{"formula": "PdPtSi2", "sg": "P21/m, no. 11", "xc": "DFT-PBE", "electronic density of states near the Fermi level (within about 0.2 eV) [states/eV per atom]": 0.251}
{"formula": "Co3Cu3Sb2", "sg": "P4mm", "xc": "PET-OMat-S (machine-learned potential)", "arithmetic mean of the Voigt and Reuss shear moduli [GPa]": 50.28, "Young's modulus (Voigt–Reuss–Hill average) [GPa]": 132.9, "elastic stiffness constant C11 [GPa]": 185.8, "elastic stiffness constant C12 [GPa]": 94.22, "elastic stiffness constant C13 [GPa]": 93.36, "elastic stiffness constant C33 [GPa]": 181.2}
{"formula": "HfSrP2", "sg": "R-3m, no. 166", "xc": "SevenNet-l3i5 (machine-learned potential)", "elastic stiffness constant C44 [GPa]": 53.53}
{"formula": "AlGaInP3", "sg": "P3m1, no. 156", "case": "-1% equibiaxial strain in (0001)", "xc": "PET-OMAD-S+D3(BJ) (machine-learned potential)", "strain energy E_s [meV atom⁻¹]": 2.149, "mean biaxial stress (tension positive) [GPa]": -1.641}
{"formula": "Ni3Fe", "sg": "R-3m", "case": "+3% biaxial strain in the (0001) plane", "xc": "PET-OMat-S (machine-learned potential)", "strain energy E_s [meV atom⁻¹]": 22.12, "mean biaxial stress (tension positive) [GPa]": 9.974}
{"formula": "ScInGa2O6", "sg": "R3", "case": "-2% uniaxial strain along [1-100]", "xc": "DFT-PBEsol", "a [Å]": 5.154, "unit cell dimension c [Å]": 13.86, "calculated density [g/cm³]": 6.087, "mean nearest-neighbour distance [Å]": 1.962, "shortest In–X distance (X in the first shell) [Å]": 2.100, "distance from indium to the furthest atom in its first coordination sphere [Å]": 2.259}
{"formula": "RbMnTlF6", "sg": "Imma", "xc": "PBE+U", "atomic volume [Å³/atom]": 20}
{"formula": "LaRhGe3", "sg": "I4mm", "xc": "DFT-PBEsol", "electronic density of states near the Fermi level (within about 0.2 eV) [states/eV per atom]": 0.330}
{"formula": "Co2CuNi", "sg": "Cmmm", "xc": "MACE-MPA-0 (machine-learned potential)", "remark": "without LO-TO splitting", "top zone-centre optical mode [1/cm]": 273}
{"formula": "rutile SnO2", "sg": "P42/mnm, no. 136", "xc": "PET-OMat-S (machine-learned potential)", "atomic volume [Å³/atom]": 13, "experiment": "volume = 11.92 Å³/atom (diffraction)"}
{"formula": "GaMnSr2F9", "sg": "P21, no. 4", "xc": "PBE+U", "atomic volume [Å³/atom]": 15}
{"formula": "Mg4As2O9", "sg": "P-3c1, no. 165", "case": "-1.2% equibiaxial strain in (0001)", "xc": "DFT-PBE", "strain energy E_s [meV atom⁻¹]": 3.436, "mean biaxial stress (tension positive) [GPa]": -4.572}
{"formula": "hexagonal GaP", "xc": "GFN1-xTB (tight binding)", "bulk modulus B [GPa]": 69, "experiment": "GaP (cubic, F-43m): bulk modulus = 89 GPa"}
{"formula": "ordered Cd0.25Zn0.75O", "sg": "R3m, no. 160", "case": "-1.5% equibiaxial strain in (0001)", "xc": "MACE-MPA-0+D3(BJ) (machine-learned potential)", "strain energy E_s [meV atom⁻¹]": 3.506, "mean biaxial stress (tension positive) [GPa]": -2.887}
{"formula": "ordered W0.5Mo0.5Se2", "sg": "P-6m2, no. 187", "case": "-1.2% equibiaxial strain in (0001)", "xc": "DFT (LDA)", "remark": "without LO-TO splitting", "top zone-centre optical mode [1/cm]": 353}
{"formula": "MoTe2", "case": "nanosheet, uniaxial strain of +3% in the sheet plane, transverse to the shortest primitive vector", "xc": "DFT-PBEsol", "EA [eV]": 3.8}
{"formula": "VZr3N4", "sg": "Pm-3m, no. 221", "case": "+0.5% equibiaxial strain in (001)", "xc": "DFT-PBE", "calculated density [g/cm³]": 6.786, "mean nearest-neighbour distance [Å]": 2.256, "shortest V–X distance (X in the first shell) [Å]": 2.256, "distance from vanadium to the furthest atom in its first coordination sphere [Å]": 2.272, "lattice strain Δd/d_0 of the (001) planes [%]": -0.196}
{"formula": "SnTiBa2O6", "sg": "P4/mmm, no. 123", "case": "+3% uniaxial strain parallel to [001]", "xc": "rigid-ion Morse (force field)", "atomic volume [Å³/atom]": 14}
{"formula": "β-SnSe", "sg": "Cmcm, no. 63", "case": "-2% uniaxial strain parallel to [100]", "xc": "rev-vdW-DF2", "distance from selenium to the furthest atom in its first coordination sphere [Å]": 3.013, "average transverse strain [%]": 0.623}
{"formula": "rock-salt TiC", "sg": "Fm-3m", "xc": "DFT-PBE", "remark": "without LO-TO splitting", "top zone-centre optical mode [1/cm]": 515}
{"formula": "NiGe2", "sg": "Cmce, no. 64", "case": "+2% equibiaxial strain in (001)", "xc": "SevenNet-0 (machine-learned potential)", "strain energy E_s [meV atom⁻¹]": 4.537, "mean biaxial stress (tension positive) [GPa]": 2.319}
{"formula": "HfSSe", "sg": "P21/m, no. 11", "case": "-1.6% uniaxial strain parallel to [001]", "xc": "SevenNet-l3i5+D3(BJ) (machine-learned potential)", "atomic volume [Å³/atom]": 23}
{"formula": "GaN", "sg": "P63/mmc, no. 194", "xc": "GW (G0W0 from PBE)", "calculated VBM–CBM gap [eV]": 2.4, "experiment": "GaN (adamantine): band gap = 3.4 eV (300 K)"}
{"formula": "κ-Co3AlC", "case": "constrained to the MgCo3C lattice", "xc": "DFT-PBEsol", "remark": "doubtful", "electronic density of states near the Fermi level (within about 0.2 eV) [states/eV per atom]": 0.541}
{"formula": "SiTa", "sg": "I-4m2, no. 119", "xc": "WC", "electronic density of states near the Fermi level (within about 0.2 eV) [states/eV per atom]": 0.510}
{"formula": "HfSiO4", "sg": "F-43m, no. 216", "case": "constrained to the TiSiO4 lattice", "xc": "PBEsol0", "calculated smallest direct gap [eV]": 7.260}
{"formula": "AgInW2O8", "sg": "P2/c", "xc": "DFT-r2SCAN", "calculated VBM–CBM gap [eV]": 2.3, "experiment": "AgInW2O8 (P2/c): band gap = 3.12 eV (nanostructure, UV-vis diffuse reflectance)"}
{"formula": "In4Ag3", "sg": "Amm2, no. 38", "xc": "DFT-PBEsol", "atomic volume [Å³/atom]": 21}
{"formula": "Al4PAs3", "sg": "Amm2", "case": "+1.8% shear strain between [001] and [010]", "xc": "GFN1-xTB (tight binding)", "strain energy E_s [meV atom⁻¹]": 0.899, "stress in shear [GPa]": 0.741}
{"formula": "SnMg2O4", "sg": "Pbam, no. 55", "xc": "MACE-MPA-0 (machine-learned potential)", "formation enthalpy [eV per atom]": -2.4}
{"formula": "NbTiSi4", "sg": "F222, no. 22", "case": "-1.2% equibiaxial strain in (010)", "xc": "DFT-PBE", "a [Å]": 4.764, "length of lattice vector b [Å]": 8.371, "unit cell dimension c [Å]": 8.521, "calculated density [g/cm³]": 4.947, "mean nearest-neighbour distance [Å]": 2.521, "shortest Si–X distance (X in the first shell) [Å]": 2.502}
{"formula": "NiPtCo2", "sg": "Pmmm, no. 47", "xc": "PET-OMat-S (machine-learned potential)", "bulk modulus B [GPa]": 179}